With OFR2, we obtain for SrPr4Sn15 [P4/mmm, tetragonal] a volume of 26.6 Å^3/atom. With HSE06, we obtain for Pb8Ti7SnO24 [Pm-3m] a volume of 12.2 Å^3/atom. With r2SCAN+rVV10, we obtain for La4Pt2I [R-3m, rhombohedral] a volume of 33.5 Å^3/atom. With r2SCANh, we obtain for Nb3Sb2Te5 [I-43m] a volume of 23.9 Å^3/atom. Calculations on Tl2O [R-3m] with optB86b-vdW yield a volume of 23.2 Å^3/atom. When it is measured, the volume is 22.51 Å³/atom (diffraction). Calculations on trechmannite (AgAsS2) with r2SCAN yield a volume of 22.1 Å^3/atom. When AgAsS2 (R-3) is measured, the volume is 21.44 Å³/atom (diffraction). With r2SCAN+U, we obtain for calcium orthogermanate [Pnma, orthorhombic] a volume of 14.4 Å^3/atom. Measurements on Ca2GeO4 (Pnma) find a volume of 14.46 Å³/atom (295 K, diffraction). Calculations on MgMnO(PO4) [Cc, monoclinic] with r2SCAN+U yield a volume of 10.9 Å^3/atom. Calculations on SrIn [Fdd2, orthorhombic] with r2SCAN yield a volume of 34.4 Å^3/atom. Calculations on Fe5AlSi4 [P212121, orthorhombic] with r2SCAN yield a volume of 11.2 Å^3/atom. With r2SCAN, we obtain for DyRhGe [Pnma, orthorhombic] a volume of 18.6 Å^3/atom. Calculations on Nd3Ru2B2N3 [I4/mmm, tetragonal] with r2SCAN yield a volume of 14.2 Å^3/atom. Calculations on chalcopyrite-type zinc silicon phosphide with r2SCAN yield a volume of 18.9 Å^3/atom. With r2SCAN+rVV10, we obtain for Sr19Ga9N9 [C2/m] a volume of 24.8 Å^3/atom. With r2SCAN, we obtain for Ta11GaSi24 [C2, monoclinic] a volume of 14.4 Å^3/atom. With r2SCAN+rVV10, we obtain for orthorhombic antimony(III) sulfide a volume of 25.8 Å^3/atom. Measurements on it find a volume of 24.30 Å³/atom (diffraction). With r2SCAN, we obtain for YGeO [P21/m, monoclinic] a volume of 18.3 Å^3/atom. Calculations on In3Ga6Se8 [Pm] (no spin) with r2SCAN yield a volume of 29.4 Å^3/atom. Calculations on BaZnP2O7 [P-1] with r2SCAN yield a volume of 13.1 Å^3/atom. Experiment gives it a volume of 13.01 Å³/atom (diffraction). With r2SCAN, we obtain for Tb2MgGe2 [P4/mbm, tetragonal] a volume of 22.4 Å^3/atom. Calculations on ReBe4Cd3Sn8P16 [I-4] with r2SCAN yield a volume of 22.2 Å^3/atom. With HSE06+D3, we obtain for BiInS3 [Pnma, orthorhombic] a volume of 22.8 Å^3/atom. With r2SCAN, we obtain for Zr3RhS [Cmcm, orthorhombic] a volume of 19.6 Å^3/atom. With r2SCAN, we obtain for Pr24Mg7Al [P4/mmm, tetragonal] a volume of 32.2 Å^3/atom.